Simulation summary

- Fe3PtB2 in Fmm2, on the lattice of Fe3NiB2: r2SCAN frequency of the lowest Γ-point optical mode (negative values denote imaginary frequencies) 88.39 1/cm
- K4SSe in R-3m: PBEsol frequency of the lowest Γ-point optical mode (negative values denote imaginary frequencies) 60.31 1/cm
- Cd5Sn3Se8 in R-3m, rhombohedral, -1.5% (0001) biaxial strain: PBEsol computed E_gap 0.0 eV
- BaSrTiNbO6 in F-43m, cubic: LDA (remark: doubtful: it includes the strain energy of another functional's geometry) E_f -3.4 eV per atom
- TaW2Cr in Imm2, orthorhombic: AM05 E_f 0.0 eV per atom
- Mg4ZnO5 in I4/m, tetragonal: PBEsol frequency of the lowest Γ-point optical mode (negative values denote imaginary frequencies) 192.5 1/cm
- CaAg in Cmcm, orthorhombic: PBEsol DOS near EF (about ±0.2 eV) 0.581 states/eV per atom, average band velocity magnitude at EF 5.595 10⁵ m/s
- GaVO4 in F-43m, cubic: LDA+U (remark: without LO-TO splitting) highest Γ-point phonon frequency 1050 1/cm
- wurtzite InP, sheared by +1.5% between the [11-20] and [0001] axes: Vashishta (force field) (remark: without LO-TO splitting) highest Γ-point phonon frequency 356 1/cm [expt.: InP (F-43m): highest zone-centre phonon 304 cm⁻¹ (at room temperature, by Raman scattering, on a single crystal)]
- MgHfSe3 in R-3, rhombohedral: PBEsol+SOC me* 0.79 mₑ
- ZnAg2SnTe4 in I-42m: r²SCAN+rVV10 E_f -0.2 eV per atom
- L10 MnPd in P4/mmm, tetragonal, uniaxially strained by +3% along [001]: r²SCAN+SOC magnetic moment 0.0 μB per atom
- Tl2Se in P-3m1, trigonal, with the lattice vectors of In2Se: vdW-DF-cx (remark: without LO-TO splitting) highest Γ-point phonon frequency 125 1/cm
- Ru7Pd in Im-3m, cubic, with the lattice vectors of Fe7Pd: PBEsol+DMFT largest paramagnetic-state d-shell local moment at long times 0.385 Bohr magnetons, largest instantaneous d-shell moment m_inst 1.603 Bohr magnetons, mass enhancement factor 1.379
- Mg3ZnSi2O8 in P-3m1, trigonal: r2SCAN me* 0.41 mₑ
- Na2YGaS4 in I-4, tetragonal: r²SCAN+D3(BJ) (remark: doubtful: it relaxed to a cell whose proportions differ from the given one's by over 8%) total (electronic + ionic) dielectric constant 8
- InAsO4 in Cmcm, orthorhombic, with the lattice vectors of InVO4: PBE0 computed E_gap 3.9 eV
- Ca8LiPd3 in P422, tetragonal: r2SCAN crystal density 3.066 g/cm³, average nearest-neighbor distance ⟨dNN⟩ 3.071 Å, ⟨d⟩ from the Li site to its 10 NNs 3.263 Å
- TaRhNi4 in F-43m, cubic, -0.75% (001) biaxial strain: HSE06 DOS near EF (about ±0.2 eV) 0.619 states/eV per atom, strain energy 1.767 meV per atom, avg. in-plane stress (+ = tension) -3.263 GPa
- CdZn4O5 in I-4m2: GW (G₀W₀@HSE06) computed minimum direct energy gap 2.273 eV
- NaCaHgSb in F-43m, cubic: PET-OMAD-S (machine-learned potential) volume 26 A^3/atom
- SrPdH4 in Immm, orthorhombic, sheared by +1.5% between the [001] and [100] axes: PBEsol strain energy 0.102 meV per atom, shear stress 0.185 GPa
- WRu in Cmmm, orthorhombic: HSE06 volume 15 A^3/atom
- YInGe2O7 in C2, monoclinic, -2% (001) biaxial strain: r2SCAN total (electronic + ionic) dielectric constant 12